compound & symmetry & system & method & computed smallest direct gap [eV] & expt. \\
\hline
monoclinic SbO2 & C2/c, #15 & using the BiO2 cell parameters & HSE06 & 2.844 & unstrained SbO2 (Pna21): band gap 3.26 eV (powder, UV-vis absorption at room temperature) \\